## silicon-I
DFT (LDA) results
calculated minimum vertical band gap: 2.527 eV
expt.: smallest direct gap = 3.4 eV (298 K, at Γ)

## Sn2S3Se, 2D sheet
rVV10 results
calculated minimum vertical band gap: 0.991 eV

## rock-salt barium sulfide
GW (G0W0@PBE) results
calculated minimum vertical band gap: 3.639 eV
expt.: smallest direct gap = 3.94 eV (NaCl type, single crystal, 2 K, direct gap at X point)

## 3R-molybdenum disulfide [#160], P = 1 GPa
DFT (LDA) results
calculated minimum vertical band gap: 1.792 eV

## TiSi2-type Al2Ru, -1% uniaxial deformation along [100]
r2SCAN0 results
calculated minimum vertical band gap: 2.568 eV

## Ga3InTe2Se2 [#156], +2% uniaxial deformation along [0001]
PBE+D3 results
calculated minimum vertical band gap: 0.194 eV

## Zr3Hf2O10 [#139], +3.6% (001) biaxial strain
PW91 results
calculated minimum vertical band gap: 2.796 eV

## BST50 [#44]
GW (G0W0@PBE) results
calculated minimum vertical band gap: 3.554 eV
expt.: BaSrTi2O6 (alloy, Pm-3m): smallest direct gap = 3.96 eV (film, optical transmittance)

## tetragonal lead titanate, -2.4% (001) biaxial strain
DFT-HSE06 results
calculated minimum vertical band gap: 3.856 eV

## NbScSr2O6 [#123]
DFT-HSE06 results
calculated minimum vertical band gap: 2.141 eV

## AlGaAs2 [#160], constrained to the GaAlP2 lattice
PBE+D3(BJ) results
calculated minimum vertical band gap: 1.397 eV

## SiGe [#166]
DFT-PBE results
calculated minimum vertical band gap: 0.385 eV